HfTiCu (P4/mmm)
functional: r²SCAN
lattice constant a: 3.066 Å
lattice constant c: 10.77 Å
density: 9.511 g/cm³
mean distance to the nearest neighbour: 2.758 Å

Sn2Te3 (P-3m1)
functional: HSE06
remark: doubtful: it includes the strain energy of another functional's geometry
formation energy: -0.17 eV per atom

NiPdSi4 (P4/mmm)
functional: HSE06
highest zone-centre vibration of the computed cell: 410.9 cm⁻¹

CsK4CuO2Se (P4/mmm), -1.5% axial strain in the [001] direction
functional: r2SCAN+D3(BJ)-ATM
lowest optical phonon at the zone centre (negative if imaginary): 52.69 cm⁻¹
mean electronic relative permittivity: 3.220
long-wavelength refractive index (mean over directions): 1.794

Ti3Cu2 (I4/mmm), 4 GPa
functional: AM05
volume: 14.0 Å³ per atom

SrCdC2N4 (Cmcm)
functional: PBEsol
volume: 15.8 Å³ per atom

BaSrCa2P2O (I4mm), -0.5% axial strain in the [001] direction
functional: MACE-MPA-0 (machine-learned potential)
volume: 24.9 Å³ per atom

ordered NaMg0.5Hg0.5F3 (R3)
functional: PBEsol
remark: doubtful
hole mass (harmonic mean over directions): 4.736 m_e

VFe4Pd (F-43m), at the lattice parameters of NbFe4Pd
functional: r²SCAN
remark: doubtful; without LO-TO splitting
highest zone-center phonon frequency: 428 cm⁻¹

W5Mo4 (I4/mmm), -3% biaxial strain parallel to (100)
functional: HSE06
density of states within about 0.2 eV of the Fermi level: 0.390 states/eV per atom
energy relative to the unstrained cell: 59.11 meV/atom
mean in-plane stress, positive in tension: -20.57 GPa

TiTaWPt (P4mm)
functional: vdW-DF2
formation energy: -0.43 eV per atom

Si5C (Imm2)
functional: HSE06
remark: doubtful
calculated smallest direct gap: 0.296 eV

Hf3Al2B4 (R32), -1.6% axial strain in the [1-100] direction
functional: HSE06
volume: 12.3 Å³ per atom

ordered PbCdS1.5Te0.5 (Pm)
functional: LDA
calculated band gap: 0.93 eV

Ni2Cl5F3 (Cm)
functional: evGW@r2SCAN
remark: not the ground state; doubtful
calculated band gap: 1.61 eV

delafossite PdCoO2 (R-3m)
functional: AM05
density of states within about 0.2 eV of the Fermi level: 0.186 states/eV per atom
mean Fermi velocity: 4.596 10⁵ m/s

PtNi3Si2 (P4mm)
functional: PBEsol
volume: 11.9 Å³ per atom

RuRhAl (Cmcm)
functional: r2SCAN+rVV10
density of states within about 0.2 eV of the Fermi level: 0.932 states/eV per atom

TiNb2N3 (P63/mmc)
functional: LDA
remark: doubtful: it includes the strain energy of another functional's geometry
formation energy: -1.95 eV per atom

2H-WS2 (P63/mmc), +2% biaxial strain in the (0001) plane
functional: rev-vdW-DF2
lowest optical phonon at the zone centre (negative if imaginary): 25.52 cm⁻¹
mean lattice thermal conductivity at 300 K: 109.0 W/(m K)
lattice thermal conductivity across the c axis at 300 K: 161.9 W/(m K)
lattice thermal conductivity along the c axis at 300 K: 3.188 W/(m K)
mean lattice thermal conductivity at 300 K with a single isotope of each element: 149.1 W/(m K)
experiment: unstrained WS2 (P63/mmc): thermal conductivity 53 W/(m K) (bilayer), thermal conductivity 124 W/(m K) (in the basal plane, 295 K), thermal conductivity 2.9 W/(m K) (along c, 295 K, frequency-domain thermoreflectance)

Rh5Pb3 (Cmmm)
functional: N12
calculated band gap: 0.00 eV

BaMgGeSe4 (P4/nbm)
functional: r²SCAN
calculated smallest direct gap: 2.179 eV

ordered In0.5Ga0.5SeI (Cm), -1.5% biaxial strain parallel to (010)
functional: HISS
calculated smallest direct gap: 2.368 eV

In4GaAlAs6 (P3m1)
functional: r²SCAN
remark: doubtful: the gap is so narrow that the bands may be inverted
mean electron effective mass: 0.03 electron masses

HfPt5 (Cmmm)
functional: HSE06
remark: without LO-TO splitting
highest zone-center phonon frequency: 176 cm⁻¹

InSbSnS (R3m)
functional: AM05
remark: doubtful: it includes the strain energy of another functional's geometry
formation energy: -0.17 eV per atom

IrRh2Al3 (Cmmm)
functional: HSE06
calculated band gap: 0.00 eV

Zr5NbC2N4 (Amm2)
functional: optB86b-vdW
density of states within about 0.4 eV of the Fermi level: 0.536 states/eV per atom

zinc-blende GaSb (F-43m)
functional: SCAN0
calculated band gap: 1.41 eV
experiment: band gap 0.67 eV (zincblende, 300 K)

SrHgSn (P63mc)
functional: HSE06
volume: 29.1 Å³ per atom

Hf3PbO8 (Immm), -2% biaxial strain parallel to (001)
functional: SevenNet-0 (machine-learned potential)
volume: 12.7 Å³ per atom

Ca3Fe2O5 (Immm)
functional: WC
net magnetic moment: 0.61 μB per atom